Formula & Space group & Case & Functional & Result & experiment \\
\hline
lead bismuth oxybromide & P4/mmm & gap: HSE06, wavelength: 589, thickness: 500 & r2SCAN+rVV10 with independent particles and HSE06's gap & electronic permittivity by independent particles 5.71 & - \\
CsLiTiS$_{3}$ (cesium lithium titanium sulfide) & Cmcm & - & r2SCAN+rVV10 & formation energy -1.6 eV per atom & - \\
TiGeSi & Fdd2 & - & r2SCAN meta-GGA & density 5.53 g/cm³; energy above competing phases 97 meV/atom; cohesive energy 4.84 eV/atom; states at Fermi level 0.35 per eV per atom & - \\
Na3LiGe2O6 & P1 & - & HSE06 hybrid DFT & calculated band gap 5.0 eV & - \\
C$_{2}$NS$_{2}$Cl$_{3}$ & P-1 & - & PBE+D3 & density 2.12 g/cm³ & - \\
cesium lead tribromide & Cmcm & - & HSEsol & calculated least direct gap 3.49 eV; density 4.72 g/cm³; energy above competing phases 29 meV/atom & CsPbBr3 (orthorhombic, Pnma): density 4.86 g/cm³ \\
RbFeBr$_{3}$ (rubidium iron bromide) & I4/mmm & - & r2SCAN meta-GGA & volume 40 Å³ per atom & - \\
GdCuS$_{2}$ (gadolinium copper sulfide) & P2$_{1}$/c & - & DFT (PBE) & volume 19 Å³ per atom & volume 18.79 Å³/atom (diffraction) \\